Within B3LYP, monoclinic Sc3Al2N5 in C2/m, No. 12 is found to have a calculated electronic band gap of 2.2 eV.
orthorhombic Sc2AlInN4 in Pmm2, No. 25 was studied in r²SCAN+rVV10, where its calculated electronic band gap equals 1.6 eV.
Within DFT (PBE), tetragonal HfZrO4 in I41/a, No. 88 is found to have a calculated electronic band gap of 4.3 eV.
a hexagonal CaGa2(10-10) slab in P63/mmc, No. 194 (slab thickness = 15.3 Å) was studied in r2SCAN meta-GGA, where its calculated electronic band gap equals 0.0 eV.
cubic CsKAgSbCl6 in F-43m, No. 216 was studied in HSE06@PBE, where its calculated electronic band gap equals 2.1 eV.
In experiments on GaS (hexagonal layered, P63/mmc), the optical gap is 3.02 eV (few layers, film, 2 layers, UV-visible absorption spectroscopy). Within HSE06@PBE, a two-dimensional structure of hexagonal GaS in P-6m2, No. 187 (4-layer-thick film) is found to have a calculated electronic band gap of 2.5 eV.
In the lab, bulk LaOI (P4/nmm) shows an optical gap of 4.82 eV (powder, diffuse reflectance edge). A sheet of LaOI in P4/nmm (1 layer) was studied in revPBE+D3(BJ), where its calculated electronic band gap equals 3.5 eV.
a cubic CrAu3(111) slab in Pm-3m, No. 221 (slab thickness = 7.0 Å) was studied in r2SCAN meta-GGA, where its calculated electronic band gap equals 0.0 eV.
Within DFT (PBEsol), hexagonal MnCo in P-6m2, No. 187 is found to have a calculated electronic band gap of 0.0 eV.
Within DFT (PBEsol), a hexagonal Ga2AuBi3(11-20) slab in P6/mmm, No. 191 (slab thickness = 8.2 Å) is found to have a calculated electronic band gap of 0.0 eV.
A (11-20)-oriented slab of CoNiGeSi3 (t ≈ 8 Å, outermost Co atoms replaced with Pt) was studied in DFT (PBEsol), where its calculated electronic band gap equals 0.0 eV.
A (111) slab of awaruite (FeNi3) (slab thickness = 4.0 Å) was studied in r2SCAN meta-GGA, where its calculated electronic band gap equals 0.0 eV.
an orthorhombic HfSnO4(100) slab in Cmmm, No. 65 (slab thickness = 6.8 Å) was studied in HSE06@PBE, where its calculated electronic band gap equals 3.4 eV.
As measured, BeAl2O4 (Pnma) has a band gap of 9.0 eV (single crystal, 300 K, estimate from VUV reflection and luminescence excitation spectra). Within DFT (PBEsol), BeAl2O4 in P21/m is found to have a calculated electronic band gap of 4.2 eV.
Within DFT (PBE), a rhombohedral Li2TaNbO6(11-20) slab in R-3, No. 148 (slab thickness = 7.8 Å) is found to have a calculated electronic band gap of 2.7 eV.
Within DFT (PBE), the (100) surface of Fe2CoNi in I-4m2 (7.0 Å film) is found to have a calculated electronic band gap of 0.0 eV.
Within DFT (PBE), the (001) surface of GeSiO4 in P2/c (9.3 Å film) is found to have a calculated electronic band gap of 3.1 eV.
TaGaAs in C2 was studied in DFT-LDA, where its calculated electronic band gap equals 0.0 eV.
Within PBE0@PBE, the (11-20) surface of InAl2P3 in P3m1 (4.0 Å film) is found to have a calculated electronic band gap of 3.6 eV.
cubic AlGa3P4 in P-43m, No. 215 was studied in PBE0@PBE, where its calculated electronic band gap equals 2.9 eV.
Within r2SCAN meta-GGA, monoclinic HfTiNb2O8 in Cm, No. 8 is found to have a calculated electronic band gap of 0.0 eV.
orthorhombic Ga2Al2As3P in Fmm2, No. 42 was studied in DFT (PBEsol), where its calculated electronic band gap equals 1.2 eV.
In experiments on Ca2PbO4 (Pbam), the optical gap is 2.94 eV (from a Tauc plot, at an unstated temperature, by diffuse reflectance, on a powder). orthorhombic Ca2PbO4 in Pbam, No. 55 was studied in HSE06@PBE, where its calculated electronic band gap equals 2.7 eV.
As measured, bulk Na3PS4 (P-421c) has a band gap of 4.05 eV (powder, UV-vis diffuse reflectance). Within PBE+D3, a cubic Na3PS4(001) slab (slab thickness = 6.9 Å) is found to have a calculated electronic band gap of 2.6 eV.
Within HSE06@PBE, trigonal CdHgS2 in P3m1, No. 156 is found to have a calculated electronic band gap of 1.2 eV.
When In2O3 (bixbyite, Ia-3) is measured, the band gap is 2.9 eV. Within BLYP, Rh2O3(II)-type In2O3 is found to have a calculated electronic band gap of 1.0 eV.
tetragonal KAlF4 in I-4m2, No. 119 was studied in HSE06@PBE, where its calculated electronic band gap equals 8.6 eV.
Experimentally, CsI (Pm-3m) has a band gap of 6.2 eV. Within HSE06@PBE, cubic CsI is found to have a calculated electronic band gap of 4.6 eV.
a tetragonal AgReO4(001) slab in I41/a, No. 88 (slab thickness = 11.3 Å) was studied in r2SCAN meta-GGA, where its calculated electronic band gap equals 2.2 eV.
Within vdW-DF-C09, an orthorhombic WTiO4(010) slab in Cmmm, No. 65 (slab thickness = 13.9 Å) is found to have a calculated electronic band gap of 0.0 eV.
As measured, GeS2 (amorphous) has an optical gap of 3.2 eV (298 K, approximate). tetragonal GeS2 in P42/nmc, No. 137 was studied in GW (G0W0 from PBEsol), where its calculated electronic band gap equals 2.3 eV.
an orthorhombic InGa2As3(010) slab in Imm2, No. 44 (slab thickness = 6.2 Å) was studied in PBE+D3, where its calculated electronic band gap equals 0.2 eV.